Calculated properties

LDA predicts that CdInAlO4 in Imma, No. 74 ((001) biaxial strain, ε = +1.5%) has an average electron effective mass of 0.20 m_0.
PBE0@PBE predicts that CdIn2Se4 in Fmm2, No. 42 has a theoretical VBM–CBM gap of 2.22 eV. In the lab, CdIn2Se4 (P-42m) shows a band gap of 1.55 eV (photocurrent spectral response in a photoelectrochemical cell).